Calculated properties

La3SO3 in R-3, neutral S vacancy, 28-atom cell, from the pure elements / r²SCAN+D3(BJ) / E_f 5.56 eV
Ag2HfCl6, lead incorporated on the silver sublattice in a sheet, site fraction 1/8 / HISS / VBM depth below vacuum 3.76 eV
α-Zn3V2O8, rhenium incorporated on the vanadium sublattice, site fraction 1/4 / r²SCAN / a-axis lattice constant 6.077 Å / unit cell dimension b 11.64 Å / lattice constant c 8.290 Å / mean dopant-site bond length (CN = 4) 1.845 Å / ΔV_atom/V_atom 1.837 %
Sr4Pt2Cu6PbAs7 in No. 8, middle pair / BEEF-vdW (remark: doubtful: it includes the strain energy of another functional's geometry) / energy change ΔE on forming the pair from isolated defects -0.106 eV
FeCo3Ni3 in P63/m / MACE-MPA-0 (machine-learned potential) / second-order elastic constant C44 74.00 GPa / polycrystalline Poisson's ratio ν (Hill average) 0.299 / v_L (polycrystal) 6.052 km s⁻¹ / transverse sound velocity v_t of the polycrystalline aggregate 3.240 km s⁻¹ / elastic Debye temperature θ_D 483.2 K
YMgZn11 in No. 1, closely spaced dopants / HSE (remark: doubtful: it includes the strain energy of another functional's geometry) / energy change ΔE on forming the pair from isolated defects 0.120 eV
HfFeRhAl in F-43m, (110) surface, 6.5 Å film / r²SCAN / theoretical E_gap 0.00 eV
(100)-oriented ordered InP0.25As0.75 surface in No. 31, 6.4-Å-thick slab / r²SCAN / theoretical direct gap E_g,dir 0.784 eV
(110)-oriented β-SrHN surface, 10.4-Å-thick slab / HSEsol (remark: doubtful: it includes the strain energy of another functional's geometry) / surface energy 0.55 J m-2
(100)-oriented CdTe surface in No. 59, 11.5-Å-thick slab / GGA-PBEsol / surface energy 0.24 J m-2
PdNb2S6 in No. 12, tellurium incorporated on the sulfur sublattice (site 2 of 3), site fraction 1/18 / rev-vdW-DF2 / density of states N(E) averaged over approximately E_F ± 0.4 eV 0.195 states/eV per atom
ordered SnS1.6Se0.4 in No. 12, 2D slab, 2-layer / r²SCAN+D3(BJ)-ATM / theoretical E_gap 1.32 eV [experiment: bulk SnS1.6Se0.4 (alloy, P-3m1): band gap = 1.9 eV (300 K, piezoreflectance)]
AgS2 in No. 13, neutral oxygen interstitial, in the sulfur-rich limit, using a cell of 24 atoms / HSE (remark: doubtful: it includes the strain energy of another functional's geometry) / E_f -0.71 eV
(100)-oriented orthorhombic ZnSnN2 surface in No. 33, 8.8-Å-thick slab / r²SCAN / theoretical direct gap E_g,dir 0.338 eV
pyrite PtN2, indium incorporated on the platinum sublattice, site fraction 1/16 / r²SCAN / theoretical maximum bandgap in the neighbourhood of the Fermi energy 1.266 eV / theoretical E_gap (HOMO-LUMO) 0.000 eV
Ta2Ru3IrAl2 in No. 99, neutral tantalum antisite on the aluminum site (next to 8 Ru), 32-atom supercell, referenced to the pure elements / HSE (remark: doubtful: it includes the strain energy of another functional's geometry) / E_f 1.44 eV
In3Ga3N4As2 in No. 156, neutral arsenic antisite on the gallium site (site 2 of 3), calculated in a cell of 36 atoms / GGA-PBEsol / density of states N(E) averaged over approximately E_F ± 0.4 eV 0.203 states/eV per atom
PdAl in No. 198 / DFT-LDA / density of states N(E) averaged over approximately E_F ± 0.4 eV 0.274 states/eV per atom
(11-20)-oriented SrSn2Te3 surface in No. 164, 4.5-Å-thick slab / r²SCAN / theoretical E_gap 2.01 eV
Ti6VRh5 in No. 12, nickel incorporated on the rhodium sublattice (next to 4 Rh, 8 Ti and 2 V), site fraction 1/15 / r²SCAN+rVV10 / density of states N(E) averaged over approximately E_F ± 0.4 eV 0.827 states/eV per atom
Ca5LaN4 in C2/m, (100) surface, 22.7 Å film / HSE / theoretical E_gap 0.00 eV
(100)-oriented LaPdZnGa2 surface in No. 119, 8.7-Å-thick slab / r²SCAN / density of states N(E) averaged over approximately E_F ± 0.2 eV 0.503 states/eV per atom
La4IrSe2S in No. 10, neutral iridium vacancy, 32-atom supercell, referenced to the pure elements / PET-MAD-S 1.6 (machine-learned potential) / E_f 2.54 eV
Cr5Al in No. 123 / MACE-MPA-0 (machine-learned potential) / G_H 103.7 GPa / Young's modulus (Voigt–Reuss–Hill average) 259.0 GPa / second-order elastic constant C11 370.7 GPa / second-order elastic constant C12 80.04 GPa / second-order elastic constant C13 92.32 GPa / second-order elastic constant C33 286.3 GPa
TaNbFe2B2 in No. 38, carbon incorporated on the boron sublattice (site 1 of 2), site fraction 1/10 / HSE / density of states N(E) averaged over approximately E_F ± 0.4 eV 0.248 states/eV per atom / spin polarisation near the Fermi level -8.96 % / total magnetization of the cell 23.18 Bohr magnetons / largest atomic spin magnetic moment 2.993 Bohr magnetons
ordered Ga0.75Al0.25N in No. 42, neutral nitrogen vacancy (site 1 of 4), calculated in a cell of 32 atoms / DD-RSH-CAM (remark: doubtful: the run may have ended in a false, metastable or unconverged electronic or spin state) / theoretical maximum bandgap in the neighbourhood of the Fermi energy 2.455 eV / theoretical E_gap (HOMO-LUMO) 0.000 eV / total magnetization of the cell 0.500 Bohr magnetons / largest atomic spin magnetic moment 0.136 Bohr magnetons [experiment: Ga0.75Al0.25N (alloy, amorphous): optical gap = 4.1 eV (film, from transmission cutoff near 300 nm, UV-visible transmission)]
In2Ga5PAs6 in No. 8 / r²SCAN+rVV10 / theoretical maximum bandgap in the neighbourhood of the Fermi energy 0.398 eV / theoretical E_gap (HOMO-LUMO) 0.398 eV
Hf2BC3 in No. 44 / MACE-MPA-0 (machine-learned potential) / G_H 120.8 GPa / Young's modulus (Voigt–Reuss–Hill average) 312.5 GPa / highest Gamma-point phonon wavenumber of the calculated cell 1011 cm-1 / polycrystalline Poisson's ratio ν (Hill average) 0.293 / v_L (polycrystal) 5.819 km s⁻¹ / transverse sound velocity v_t of the polycrystalline aggregate 3.146 km s⁻¹
Ta2NbV3N6 in No. 174, neutral vanadium vacancy (3-fold site), 36-atom supercell, referenced to the pure elements / r²SCAN / E_f 4.27 eV
NbFeS5 in No. 11, 2D slab, 1L nanosheet / r²SCAN+rVV10 / WF 4.85 eV
V5Sb4 in No. 87 / GGA-PBEsol / density of states N(E) averaged over approximately E_F ± 0.2 eV 0.655 states/eV per atom
(001)-oriented HgP2 surface in No. 96, 9.8-Å-thick slab / r²SCAN / VBM depth below vacuum 4.91 eV